According to SevenNet-l3i5 (machine-learned potential), a neutral oxygen vacancy defect (next to 1 La, 2 Lu and 1 Y) in La2LuYO6 in Pm, #6 (30-atom cell, from the pure elements) has an E_form of 6.58 eV.

At the PBEsol level, a (010)-oriented surface of Sr2CN2Cl2 in C2/m, #12 (4.2 Å film) shows an IP of 5.26 eV.

According to PBE+D3(BJ), RbKSn2O3 in R-3m, #166 has an atomic volume of 22.2 Å3/atom.

At the rev-vdW-DF2 level, a two-dimensional structure of ordered InTe0.5Se0.5 in P3m1, #156 (1 layer) shows a ΔH_f of -0.32 eV/atom.

According to vdW-DF-cx, a (111)-oriented surface of L12 Ni3Fe in Pm-3m, #221 (4.1 Å film) has a DOS near E_F (about ±0.2 eV) of 1.240 states/eV per atom, an electron spin polarization in an energy window around E_F of -67.86 % and a maximum local spin moment of 2.885 μB.

At the PBE level, a hafnium dopant on a zirconium site in rock-salt ZrN (1 in 16) shows a unit-cell parameter a of 4.593 Å, an avg. dopant–NN distance (6 neighbors) of 2.257 Å and a ΔV/V (per-atom volumes) of -0.228 %.

At the PBE+D3(BJ) level, a two-dimensional structure of Hf2ZrS3Se3 in Cm, #8 (1 layer) shows an average nearest-neighbor distance ⟨d_NN⟩ of 2.586 Å, a vertical distance between the top and bottom atoms of 3.229 Å, a unit-cell parameter a of 3.684 Å and a unit-cell parameter b of 19.11 Å.

According to PET-MAD-S 1.6 (machine-learned potential), a (010)-oriented surface of ordered In0.4Ga0.6P in Cm, #8 (4.0 Å film) has a γ_surf of 0.64 J m⁻².

According to HSE06@PBE, the (11-20) surface of CaHCl in P63/mmc (5.8 Å film) has an IP of 5.29 eV.

At the MACE-MPA-0 (machine-learned potential) level, a neutral carbon vacancy defect (next to 1 Ge and 3 Si) in ordered Ge0.5Si0.5C in P3m1, #156 (under -1% of biaxial strain in the (0001) plane, 32-atom cell, from the pure elements) shows an E_form of 2.87 eV.

According to PBE, MnSO4 in Cmcm has a maximum local spin moment of 4.140 μB. Experimentally, it has an ordered moment of 4.8 μB (orthorhombic, for Mn, 4.2 K).

According to PBE, a (111)-oriented surface of Al (7.0 Å film) has a calculated energy gap of 0.00 eV. When bulk Al (Fm-3m) is measured, the band gap is 0 eV (a metal, no gap).

According to optB88-vdW, a (010)-oriented surface of BiInS3 in P2_1/m, #11 (7.7 Å film) has a conduction band minimum below the vacuum level of 3.99 eV.

According to PBE, Pd4AsP3Br4 in P1, #1 has a ΔH_f of -0.19 eV/atom.

At the PBE+D3(BJ) level, a (111)-oriented surface of antifluorite Mg2Sn (3.9 Å film) shows an IP of 3.76 eV.

According to PET-OMAD-S (machine-learned potential), a neutral sulfur vacancy defect (next to 3 W) in TaWS2Se2 in P3m1, #156 (24-atom cell, from the pure elements) (remark: doubtful: it includes the strain energy of another functional's geometry) has an E_form of 3.72 eV.

According to PBE, a carbon dopant on a nitrogen site (site 2 of 3) in ordered Sc0.8In0.2N in R-3m, #166 (20% C) has a calculated HOMO-LUMO energy gap ΔE_HL of 0.000 eV.

At the SCAN level, ordered Cd0.2Zn0.8Se in R3m, #160 shows a calculated minimum direct band gap of 1.348 eV. When Cd0.2Zn0.8Se (alloy, zincblende, F-43m) is measured, the band gap is 2.37 eV (film, 300 K, spectroscopic ellipsometry).

At the PBE level, a (010)-oriented surface of CoAgSn2 in Pmn2_1, #31 (6.9 Å film) shows a DOS near E_F (about ±0.2 eV) of 0.906 states/eV per atom.

At the PBEsol level, ordered Sn0.5Ge0.25Si0.25 in R3m, #160 shows a ΔH_f of 0.08 eV/atom.

At the r2SCAN level, a neutral tantalum self-interstitial in Y2TaNbO8 in P2, #3 (24-atom cell) shows a calculated largest spacing between adjacent energy levels near the Fermi level of 2.519 eV and a calculated HOMO-LUMO energy gap ΔE_HL of 0.322 eV.

According to PBEsol, a (110)-oriented surface of zinc-blende TaC (8.5 Å film) has an average nearest-neighbor distance ⟨d_NN⟩ of 2.033 Å, a slab thickness between the outermost nuclei of 6.909 Å and a shortest interatomic distance d_min of 2.007 Å.

According to PBEsol, a neutral interstitial neon atom in Cs2SnI6 in Fm-3m, #225 (36-atom cell, from the pure elements) has an E_form of 0.57 eV.

According to LDA, the (100) surface of TiNb2Al9 in C2/m (6.8 Å film) has a γ_surf of 1.93 J m⁻².